Simulation summary

[DFT-PBEsol] In3Ga2P4As in I-4m2, Cd substitutional on In (Cd_In) (next to 2 As and 2 P), 1 in every 9 substituted (remark: doubtful: it relaxed to a cell whose proportions differ from the given one's by over 8%): calculated widest gap near the Fermi level = 0.484 eV, calculated gap between filled and empty levels = 0.000 eV
[HLE16] cinnabar-type mercury selenide, Hf substitutional on Hg (Hf_Hg), 1 in every 12 substituted: calculated widest gap near the Fermi level = 0.323 eV, calculated gap between filled and empty levels = 0.323 eV [measured: undoped HgSe (F-43m): band gap = 0.0 eV (zero-gap material)]
[evGW@r2SCAN] Cd6Se5Te in Pmm2, neutral native Te interstitial (Te_i), calculated in a cell of 24 atoms: calculated widest gap near the Fermi level = 0.989 eV, calculated gap between filled and empty levels = 0.989 eV
[hybrid DFT (HSE06)] InGaN2 in Cc, neutral vacant N site (Va_N) (site 2 of 4), calculated in a cell of 32 atoms: calculated widest gap near the Fermi level = 2.129 eV, calculated gap between filled and empty levels = 0.000 eV [measured: In0.5Ga0.5N (alloy, wurtzite, P63mc): band gap = 1.75 eV (film, 295 K, optical absorption)]